- ordered Mg0.25Zn0.75O (P3m1, trigonal), +1% (0001) biaxial strain: PBEsol (remark: doubtful) mean clamped-ion dielectric constant 4.509
- SnMoTe4 (P2/m): rev-vdW-DF2 calculated density 6.986 g cm⁻³, average nearest-neighbor distance 2.770 Å, a 6.143 Å, lattice constant b 3.699 Å, c-axis length 7.621 Å, lattice parameter β (conventional cell) 95.59 deg
- CrN2Ta (P4/mmm, tetragonal): optB88-vdW V/N 10.0 Å³ per atom
- NaS2Yb (R-3m, rhombohedral), uniaxial strain ∥ [0001]: +1%: HSE06 (remark: 4f levels left out) theoretical minimum direct band gap 4.284 eV
- Li2NbO6Ta (R-3, rhombohedral): vdW-DF-cx (remark: doubtful: it includes the strain energy of another functional's geometry) E_f -2.70 eV atom⁻¹
- TiSe (P63/mmc): LDA E_f -1.26 eV atom⁻¹ [observed: TiSe (phase not stated): formation enthalpy = -222 kJ/mol (298.15 K, provisional value, uncertainty 42 kJ/mol, phase homogeneity range uncertain, calorimetry)]
- WMoN2 (P63/mmc), +3% biaxial strain in the (0001) plane: PET-MAD-S 1.6 (machine-learned potential) V/N 10.5 Å³ per atom
- B19 AuCd (Pmma): PBEsol (remark: doubtful) c-axis length 5.002 Å [observed: a = 4.764, b = 3.154, c = 4.864 Å (diffraction, on the paper's own axes)]
- AgCu3O2 (R-3m, rhombohedral): r2SCAN+D4 me* 1.11 m₀
- Sb2SeTe2, sheet, -1% in-plane biaxial strain: HSE06@PBE (remark: doubtful: the step to a band edge, which was taken from another method's bands, may not hold here) theoretical VBM–CBM gap 1.17 eV
- Cu3Ni (Cmmm, orthorhombic): PET-OMat-S (machine-learned potential) V/N 11.5 Å³ per atom
- SnGeSi14 (P-4m2): PBE a 7.865 Å, c-axis length 5.546 Å, calculated density 2.829 g cm⁻³, average nearest-neighbor distance 2.389 Å
- potassium hexachlorotitanate(IV) (Fm-3m, cubic), cell parameters taken from Rb2TiCl6: PBE lowest Γ-point phonon frequency excluding acoustic modes (imaginary reported as negative) -38.17 cm-1, mean clamped-ion dielectric constant 3.009, zero-frequency electronic refractive index (directional average) 1.734, signed birefringence (nε − nω) 0.000
- KLiNa2O2 (I4mm, tetragonal): r²SCAN E_f -1.39 eV atom⁻¹
- MgZn5Te6 (R3): MACE-MPA-0 (machine-learned potential) C44 16.40 GPa
- AgC2ZnZr (I-4m2, tetragonal), pressurized to 6 GPa: PBE V/N 18.1 Å³ per atom
- dinickel germanide (P63/mmc, hexagonal), +2% (0001) biaxial strain: PBE DOS near EF (about ±0.2 eV) 0.646 states/eV per atom, strain energy 10.73 meV/atom, mean in-plane stress σ∥ (positive = tensile) 7.282 GPa
- AlLa2O6Sc (P4/mmm, tetragonal): PBEsol V/N 11.9 Å³ per atom
- P6Ta5 (P63/mcm, hexagonal): rev-vdW-DF2 DOS near EF (about ±0.4 eV) 0.391 states/eV per atom
- ordered Zr0.25Ti1.75N (Amm2, orthorhombic), uniaxial strain ∥ [001]: -3%: RPBE DOS near EF (about ±0.4 eV) 0.542 states/eV per atom, strain energy 13.01 meV/atom, applied uniaxial stress (σ > 0 for tension) -10.84 GPa
- Eu3Zn3Sb4 (I-43d): PBE+U largest local spin magnetic moment μ_spin 6.740 μB
- Mn2PtPd5 (P4/mmm), on the lattice of Mn2PtNi5: r²SCAN magnetic moment per atom 1.08 μ_B/atom
- Ge3La3Ni2 (Cmcm, orthorhombic): PBE magnetic moment per atom 0.00 μ_B/atom
- FePd3 (C2/m, monoclinic): PBE DOS near EF (about ±0.2 eV) 0.952 states/eV per atom, average band velocity magnitude at EF 3.243 10⁵ m/s, spin polarization near EF -63.96 %, largest local spin magnetic moment μ_spin 3.198 μB [observed: FePd3 (phase not stated): ordered moment = 3 μB (for Fe)]